Simulation summary

TiTa2Se4 (space group C2/m), (010) surface, 8.5 Å film
functional: PBEsol
density of states within about 0.2 eV of the Fermi energy: 0.665 states/eV per atom
spin polarisation near the Fermi level: 14.69 %
maximum local spin moment: 0.883 μ_B

Hf5S5Se3Te2 (space group Cm), sheet, 1 layer
functional: HSE06+D3
IP: 5.39 eV

FeNiSe4 (space group P21/c)
functional: PBEsol
lattice parameter a: 5.756 Å
b: 5.782 Å
c: 5.764 Å
mass per unit volume: 7.451 g/cm3
average nearest-neighbor distance: 2.354 Å
conventional-cell β: 90.42 deg

MgSiO3 (space group #44), neutral Mg on the Si site (Mg_Si) (site 1 of 2), simulation box of 30 atoms
functional: r2SCAN
total magnetic moment per cell: 2 μ_B
maximum local spin moment: 0.321 μ_B

CoPt2Pd (space group P4/mmm), (110) surface, 3.8 Å film
functional: HSE06
remark: doubtful: the run may have ended in a false, metastable or unconverged electronic or spin state
magnetic moment: 0.82 μB/atom

NbTiHf2Si8 (space group #21)
functional: r²SCAN+SOC
density of states within about 0.4 eV of the Fermi energy: 0.251 states/eV per atom

Al2ZnNi2 (space group #164)
functional: r2SCAN
lattice parameter a: 4.000 Å
c: 4.876 Å
mass per unit volume: 5.818 g/cm3
average nearest-neighbor distance: 2.429 Å
minimum nearest-neighbour distance: 2.424 Å

Al2InPd8 (space group #2)
functional: rev-vdW-DF2
density of states within about 0.4 eV of the Fermi energy: 0.410 states/eV per atom

Ba2SeH2 (space group #164)
functional: HISS
calculated E_g (direct): 3.653 eV

Ga4InIrY (space group #123), neutral vacancy on the Ir sublattice (V_Ir), 28-atom host supercell, chemical potentials taken from the elemental phases
functional: PBEsol
defect formation enthalpy ΔH_f: 2.50 eV

beta-As2Te3 (space group R-3m), sheet, 3 layers
functional: PBEsol+D3
IP: 4.63 eV

ScIn2Al2N5 (space group Imm2)
functional: TASK
calculated maximum gap around the Fermi energy: 2.625 eV
calculated energy gap between occupied and unoccupied states: 2.625 eV

CuSO4 (space group #11), two-dimensional crystal, 3 ML
functional: r²SCAN+D4
remark: not the ground state
maximum local spin moment: 0.671 μ_B

Sc3Y5 (space group #99), neutral Sc interstitial (Sc_i), simulation box of 32 atoms
functional: HSEsol
density of states within about 0.4 eV of the Fermi energy: 1.285 states/eV per atom

BeTlBr3 (space group C2/m), (001) surface, 10.8 Å film
functional: LDA
IP: 6.62 eV

Ni3CoFe (space group #63)
functional: r2SCAN
density of states within about 0.2 eV of the Fermi energy: 0.628 states/eV per atom
spin polarisation near the Fermi level: -57.23 %
maximum local spin moment: 3.087 μ_B

AgPdCaSi2, (100)-oriented film, approximately 10 Å thick, with Cu on the outermost Ag sites
functional: r2SCAN
workfunction: 4.11 eV

barite-type KBF4(1 0 0) surface, d_slab = 13.0 Å
functional: PBEsol
γ_surf: 0.20 J m-2

Ti2CAs (space group R-3m)
functional: PET-OMAD-S (machine-learned potential)
remark: doubtful: it relaxed to a cell whose proportions differ from the given one's by over 8%
incompressibility: 159 GPa

AlKSeS (space group #5)
functional: MN12-SX
strong optical absorption onset E_onset at 10 μm⁻¹: 4.612 eV
reflectance (589 nm): 12.14 %
n at 589 nm: 2.069
imaginary part of the refractive index at 589 nm: 0.000
n at 193 nm: 2.528
imaginary part of the refractive index at 193 nm: 1.282

CuSrSF (space group #129)
functional: HISS
calculated E_g (direct): 3.402 eV
experiment: band gap 3.1 eV

MgSr8Ba2 (space group #123), neutral vacancy on the Sr sublattice (V_Sr) (site 2 of 3), 33-atom host supercell, chemical potentials taken from the elemental phases
functional: PET-MAD-S 1.6 (machine-learned potential)
defect formation enthalpy ΔH_f: 0.86 eV

AgPd2Y4(10-11) surface (space group #166), d_slab = 8.4 Å
functional: HISS
calculated VBM–CBM gap: 0.00 eV

BiAsSe3 (space group #160), Si incorporated on the As sublattice (Si_As), 1 in every 7 substituted
functional: rVV10
total magnetic moment per cell: 0.981 μ_B
maximum local spin moment: 0.205 μ_B

MgBaAsF(1 0 0) surface (space group #129), d_slab = 13.1 Å
functional: HSE06
IP: 4.10 eV

BaO8Cl2 (space group #70), neutral H in an interstitial position (H_i), simulation box of 44 atoms
functional: PBEsol
calculated maximum gap around the Fermi energy: 3.895 eV
calculated energy gap between occupied and unoccupied states: 0.894 eV

PtSn2TiSe8 (space group #1), neutral Sn on the Se site (Sn_Se) (site 3 of 8), simulation box of 24 atoms
functional: r²SCAN+rVV10
density of states within about 0.4 eV of the Fermi energy: 0.307 states/eV per atom

In4PAsSb2 (space group Amm2)
functional: r2SCAN
lattice parameter a: 4.441 Å
b: 8.883 Å
c: 12.59 Å
mass per unit volume: 5.409 g/cm3
average nearest-neighbor distance: 2.672 Å
mean interatomic distance between antimony and its 4 nearest neighbouring atoms: 2.800 Å

tetragonal IrV, Zn incorporated on the Ir sublattice (Zn_Ir), 1 in every 16 substituted
functional: HSE12s
remark: doubtful: the cells may differ in a second way, such as a distortion that only some of them made, so their differences needn't come from the stated change
density of states within about 0.4 eV of the Fermi energy: 0.520 states/eV per atom

KTaO3 (space group Pm-3m), Re substituting for Ta, 1 in 7
functional: MACE-MPA-0+D3(BJ) (machine-learned potential)
substitution energy E_sub: 5.04 eV

NiW2B2 (space group #71), Al incorporated on the B sublattice (Al_B), 1 in every 14 substituted
functional: PBEsol
density of states within about 0.4 eV of the Fermi energy: 0.328 states/eV per atom

V2MoFe (space group Fm-3m), (110) surface, 4.1 Å film
functional: r2SCAN
γ_surf: 2.92 J m-2